Compound; Space group; Case; Functional; Calculated band gap [eV]; experiment
Yb₄Sb₂S; I4̄2d, #122; -; r2SCAN; 0.11; -
RbGeBr₃; Pna2₁, #33; -; an optimally tuned hybrid with spin-orbit coupling; 3.45; RbGeBr3 (perovskite): band gap 2.74 eV
La3ScBi2Sb3; P63/mcm; -; r2SCAN+rVV10; 0.00; -
ordered In₀.₅Ga₀.₅S; R3m, #160; -; rev-vdW-DF2; 0.81; -
CsPbPO₄; Pnma, #62; -; r2SCAN; 4.57; -
Li2IBr; P4mm; -; r2SCAN+D4; 4.93; -
LiMgGa; P6̄2m, #189; -; PBEsol; 0.00; -
AgGaSiTe₄; I4̄, #82; -; HSE06; 2.02; -
KLaSiS4; P21; -; DD-r2SCANH with spin-orbit coupling; 4.61; -
ZnIn2Te4; I-42m; start: r²SCAN; GW (G₀W₀@r2SCAN); 1.68; ZnIn2Te4 (phase not stated): band gap 1.41 eV (85 K, indirect, unpolarized reflection)
LiSc(CN2)2; C2/m; -; HSE06; 3.64; -
Sr₂AlSbO₆; I4/m, #87; -; DD-r2SCANH with spin-orbit coupling; 5.80; -
CsBiF4; P21/c; -; rev-vdW-DF2; 5.12; -
Rb₂S₃; Cmc2₁, #36; -; DD-r2SCANH with spin-orbit coupling; 3.43; -
Ba₆SnN₂Te; P6̄m2, #187; -; HSE06; 0.71; -
NaTiO(BO₃); P6̄c2, #188; -; HSE06; 4.59; -
ZnV2TeO8; P-4; -; HSE06; 4.69; -
Cu₃Ga₄Al; P4/mmm, #123; -; r2SCAN+rVV10; 0.00; -
LiHg3S3I; R3m; -; r2SCAN; 0.84; -
Heusler ScCu₂Ga; Fm3̄m, #225; -; r2SCAN; 0.00; -
SrHgS₂; R3̄m, #166; -; HSE06; 3.21; -
CaAl₂O₄; P2₁/m, #11; -; HSE06; 6.92; -
YAuPb; F-43m; -; PBE; 0.00; -
ullmannite-type IrSbS; -; -; HSE06; 2.21; -
RbScSe₂; R3̄m, #166; -; r2SCAN; 1.77; -
CaAl2Si2-type BaCd₂As₂; P3̄m1, #164; -; HSE06 with spin-orbit coupling; 0.81; band gap 0.73 eV (powder, photoluminescence)
NaAuTe₂; P4/mbm, #127; -; HSE06; 0.77; -
Ba₅CaC₁₂O₁₂N₁₂; R3̄, #148; -; HSE06; 5.97; -
Rb₃TeO₄F; P4̄3m, #215; -; HSE06; 5.10; -
zinc blende GeC; -; -; HSE06; 2.39; -
YAlH₆; R3̄m, #166; -; HSE06; 3.09; -
K2SnAs2S6; P-3; -; HSE06; 1.83; optical gap 1.89 eV (at an unstated temperature, by diffuse reflectance, on a powder)